Calculated properties

Compound, Symmetry, Case, measured, Method, Remark, Result
Cs2F6LiN, No. 225, at 3 GPa, -, r2SCAN, doubtful, m_h* (harmonic average over directions) 4.157 m_0
layered perovskite K2O7SrTa2, -, -1% uniaxial strain parallel to [110], -, r2SCAN, -, m_h* (harmonic average over directions) 1.956 m_0; energy relative to the unstrained structure 0.992 meV per atom; uniaxial tensile stress (negative in compression) -2.211 GPa
Ba2In2O5, No. 46, -, -, SCAN, doubtful, m_h* (harmonic average over directions) 0.714 m_0
Al4CN2Se, I-42m, -, -, PBEsol, doubtful, m_h* (harmonic average over directions) 0.660 m_0
MoSSe3W, No. 6, "uniaxial [010] strain of +1.6%, laterally clamped", -, mBJ, -, m_h* (harmonic average over directions) 0.899 m_0
RhC6N6H3, No. 162, lattice fixed to that of CoC6N6H3, -, PBEsol, doubtful, m_h* (harmonic average over directions) 2.467 m_0
Al2O5Ti, No. 58, +1% biaxial strain parallel to (010), -, PBEsol, doubtful, m_h* (harmonic average over directions) 3.660 m_0
C6H6In2I2Se4, No. 2, at 1 GPa, -, r²SCAN+D3(BJ), doubtful, m_h* (harmonic average over directions) 3.379 m_0
Sc2InSe4Cl, C2/m, -, -, PBEsol, doubtful: the gap is so narrow that the bands may be inverted, m_h* (harmonic average over directions) 0.464 m_0
layered CrLiO2, -, -0.8% uniaxial strain parallel to [0001], "unstrained CrLiO2 (R-3m): ordered moment 2.68 μB (for Cr, neutron diffraction)", r2SCAN, not the ground state, m_h* (harmonic average over directions) 3.449 m_0; highest spin moment of any atom 2.871 μB; energy relative to the unstrained structure 0.453 meV per atom; uniaxial tensile stress (negative in compression) -1.646 GPa
Nb2O5, No. 2, -, -, LDA, doubtful, m_h* (harmonic average over directions) 3.008 m_0
Mg2HfZrN4, P2/m, -, -, r2SCAN, -, m_h* (harmonic average over directions) 0.482 m_0
Al5B2InN8, No. 156, -, -, r2SCAN, -, m_h* (harmonic average over directions) 0.899 m_0
BaS4SrTi, No. 11, -, -, PBEsol, doubtful, m_h* (harmonic average over directions) 1.275 m_0
Cs2H6Si, No. 225, "uniaxial [001] strain of +2%, laterally clamped", -, HSE06, doubtful, m_h* (harmonic average over directions) 1.934 m_0
Al4SSeTe2, No. 160, -, -, r²SCAN+rVV10, -, m_h* (harmonic average over directions) 0.465 m_0
C4H7I2NS2, Cc, at 10 GPa, -, MS-PBEl, -, m_h* (harmonic average over directions) 1.600 m_0
3R-CuInO2, -, shear strain of +3% between the [1-100] and [11-20] directions, -, PBEsol, doubtful, m_h* (harmonic average over directions) 2.382 m_0
CsHP, No. 1, -, -, r2SCAN, -, m_h* (harmonic average over directions) 2.738 m_0; Voigt–Reuss–Hill shear modulus 3.02 GPa; Hill-averaged Young's modulus 8.24 GPa; polycrystalline Poisson's ratio ν (Hill average) 0.366; aggregate compressional wave velocity V_P 2.260 km/s
Cl8KNaTl2, No. 82, "uniaxial [100] strain of -3%, laterally clamped", -, PBEsol, doubtful, m_h* (harmonic average over directions) 1.928 m_0
MnC18N5H16O4, No. 2, +1.5% uniaxial strain parallel to [001], -, HSE06, doubtful, m_h* (harmonic average over directions) 1.842 m_0
C10H8N2, No. 14, at 1.5 GPa, -, BEEF-vdW, doubtful, m_h* (harmonic average over directions) 4.505 m_0
C15H10O2, No. 2, at 1.5 GPa, -, r²SCAN+D3(BJ), -, m_h* (harmonic average over directions) 1.731 m_0
In3O6Sc, No. 148, -, -, r2SCAN, -, m_h* (harmonic average over directions) 2.129 m_0; Voigt–Reuss–Hill shear modulus 64.37 GPa; Hill-averaged Young's modulus 171.2 GPa; stiffness matrix element C11 267.1 GPa; stiffness matrix element C12 122.1 GPa
C2ClNO, P-1, -, -, HSE06+D3, doubtful, m_h* (harmonic average over directions) 5.208 m_0
Be4Se5Zn, No. 119, -, -, PBEsol, -, m_h* (harmonic average over directions) 0.379 m_0
C3H7NO2, P-1, -, -, mTASK, doubtful, m_h* (harmonic average over directions) 7.551 m_0
CaO8S2Sr, No. 148, -0.8% uniaxial strain parallel to [0001], -, LAK, -, m_h* (harmonic average over directions) 2.928 m_0
Hg2GaAlCl4, Cm, -, -, PBEsol, -, m_h* (harmonic average over directions) 0.192 m_0; Voigt–Reuss–Hill shear modulus 4.56 GPa; Hill-averaged Young's modulus 12.06 GPa; polycrystalline Poisson's ratio ν (Hill average) 0.321; aggregate compressional wave velocity V_P 1.905 km/s; v_t (polycrystal) 0.979 km/s
CdMg2Te4Zn, No. 8, "uniaxial [001] strain of -1.5%, laterally clamped", -, PBEsol, -, m_h* (harmonic average over directions) 0.326 m_0
O7Si2Y2, No. 11, -, -, mBJ, doubtful, m_h* (harmonic average over directions) 5.518 m_0
BSe, R-3m, -, -, TASK, -, m_h* (harmonic average over directions) 0.633 m_0